Simulation summary

Ca₁₂N₄As₃P (Pm) was studied in DFT-PBE, where its cell volume per atom equals 21.6 Å³/atom.

BaSrZrTiO₆ (Pmmm) was studied in rigid-ion Morse (force field), where its cell volume per atom equals 13.5 Å³/atom.

Within DFT-PBE, hcp Ag (P63/mmc) is found to have a cell volume per atom of 17.9 Å³/atom. As measured, it has a volume of 17.81 Å³/atom (diffraction).

AuCuSn₂ (Imm2) was studied in DFT-PBEsol, where its cell volume per atom equals 20.5 Å³/atom.

altaite (lead(II) telluride) was studied in r2SCAN+rVV10, where its cell volume per atom equals 34.3 Å³/atom. As measured, it has a volume of 33.36 Å³/atom (120 K, diffraction).

TaNbC2 (C2/m) was studied in DFT-PBE, where its cell volume per atom equals 11.2 Å³/atom.

Within PBE+D3(BJ), ordered Cs₀.₅Rb₀.₅H (R-3m) is found to have a cell volume per atom of 29.1 Å³/atom.

Within DFT (LDA), MoSSe (P6₃mc) is found to have a cell volume per atom of 18.2 Å³/atom.